First-principles data

crystal  space group  system  experiment  functional  remark  result
N₂TeTh₂  I4/mmm, tetragonal  -  -  PBEsol  without LO-TO splitting  top zone-centre optical mode 540 cm^-1
BaMgSe₂  R3̄m, rhombohedral  -  -  PBE+D4  -  calculated lowest direct bandgap 1.970 eV
boron nitride (BN)  P6̄m2, hexagonal  -1.5% biaxial strain in the (0001) plane  -  LDA  -  conduction-band effective mass 0.81 m₀
Cu₆TiW  Pmm2, orthorhombic  -  -  AM05  -  D(E) averaged from about 0.2 eV below to about 0.2 eV above E_F 0.395 states/eV per atom
CrSBr  -  sheet, +1.2% uniaxial strain in its plane, at right angles to a shortest lattice vector  -  WC  -  ionization energy 6.0 eV
Al₂LaO₆Sc  P4/mmm, tetragonal  on the lattice of LaYAl2O6  -  RPBE  -  conduction-band effective mass 0.90 m₀
niobium phosphide (NbP)  Fm3̄m, cubic  -  -  PBEsol  -  E_form -0.7 eV atom⁻¹
ordered InSe₀.₅S₀.₅  P3̄m1, trigonal  -  -  PBE+D3(BJ)  -  unit-cell parameter a 3.956 angstrom; unit cell dimension c 16.46 angstrom; mass density 5.072 g/cm^3; ⟨d_NN⟩ 2.598 angstrom
N₈Si₅Zr  I4̄, tetragonal  +1.5% biaxial strain in the (001) plane, other dimensions held  -  HSE06@PBE  -  calculated lowest direct bandgap 4.703 eV
Ni₃Sn  Fm3̄m, cubic  -  volume 13.37 Å³/atom (diffraction)  MACE-MPA-0 (machine-learned potential)  -  volume per atom 13 Å³ per atom
CoNi₂O₆Te  R3, rhombohedral  +3% biaxial strain in the (0001) plane  -  PET-OMat-S (machine-learned potential)  -  elastic strain energy 17.97 meV per atom; mean in-plane stress σ_∥ (positive = tensile) 8.585 GPa
Br₃PbTl  Pm3̄m, cubic  -  -  MACE-MPA-0 (machine-learned potential)  -  K_0 21 GPa
MoSeTe  P6̄m2, hexagonal  -  -  HSE06@PBE  -  calculated lowest direct bandgap 1.095 eV
Al₂GaN₄Sc  P3m1, trigonal  -  -  MACE-MPA-0 (machine-learned potential)  without LO-TO splitting  top zone-centre optical mode 779 cm^-1
CuPd₅Sn₆  P3̄m1, trigonal  on the lattice of Au5CuSn6  -  PBEsol  -  ⟨d_NN⟩ 2.754 angstrom; mean distance between the palladium site and the 8 closest atoms 2.807 angstrom
TiMoN2  P-3m1  -  -  r²SCAN+rVV10  -  volume per atom 10 Å³ per atom
PdPtSe₄  P2₁/c, monoclinic  +3% biaxial strain in the (001) plane  -  rev-vdW-DF2  -  mean in-plane stress σ_∥ (positive = tensile) 2.261 GPa
Ge₂Si₄W₃  Fmm2, orthorhombic  +2.4% uniaxial strain along [010], other dimensions held  -  PBEsol  -  ⟨d_NN⟩ 2.617 angstrom; smallest first-neighbour distance of tungsten 2.621 angstrom; d_max from W to its first coordination shell 2.729 angstrom
MnFe3B4  Pm  +1% biaxial strain in the (001) plane  -  r2SCAN  -  D(E) averaged from about 0.2 eV below to about 0.2 eV above E_F 0.547 states/eV per atom; spin polarisation near the Fermi level -20.39 %; largest single-site spin moment (m_max) 2.326 Bohr magnetons
LaFe2P2  I4/mmm  -0.8% biaxial strain in the (001) plane  -  MACE-MPA-0 (machine-learned potential)  -  elastic strain energy 1.395 meV per atom; mean in-plane stress σ_∥ (positive = tensile) -1.741 GPa
Al₃C₃Sc  P6₃/mmc, hexagonal  +0.5% uniaxial strain along [0001]  -  PBEsol  without LO-TO splitting  top zone-centre optical mode 789 cm^-1
B27 titanium monosilicide  -  -  -  PBEsol  -  d_max from Si to its first coordination shell 2.742 angstrom
manganese(II) selenide (MnSe)  I4̄m2, tetragonal  -3.6% biaxial strain in the (110) plane  -  r2SCAN  -  magnetic moment 0.0 Bohr magnetons per atom
Cs₂I₆PbSn  P4/mmm, tetragonal  -  -  PET-MAD-S 1.6 (machine-learned potential)  without LO-TO splitting  top zone-centre optical mode 123 cm^-1